DFT results

When K2YO6I [#225] is calculated with HSE06, the computed VBM–CBM gap is 4.40 eV. We ran HISS on Sc4C2SbP [#187] and found that its computed VBM–CBM gap is 0.00 eV. When In2S3 [C2/m] (+2% biaxial strain in the (001) plane) is calculated with PBEsol, the computed VBM–CBM gap is 0.90 eV. In the lab, unstrained In2S3 (β, I41/amd) shows a band gap of 2.0 eV (direct). We ran HISS on ZrMgSi [#187] (lattice parameters set to ZrZnSi values) and found that its computed VBM–CBM gap is 0.00 eV. When Ar [#194] (under 3 GPa) is calculated with SCAN+rVV10, the computed VBM–CBM gap is 10.03 eV. Experimentally, Ar (solid) at ambient pressure has a band gap of 14.2 eV (ionization to conduction band bottom). We ran HISS on Cu2ZnSnSe4 [#121] and found that its computed VBM–CBM gap is 1.00 eV. Experimentally, Cu2ZnSnSe4 (tetragonal (kesterite or stannite), I-4) has a band gap of 0.95 eV (300 K, spectroscopic ellipsometry). When ZrTiSi [P4/nmm] is calculated with WC, the computed VBM–CBM gap is 0.00 eV. We ran HSE06 on CuAg [Fd-3m] (on the lattice of PdAg) and found that its computed VBM–CBM gap is 0.00 eV.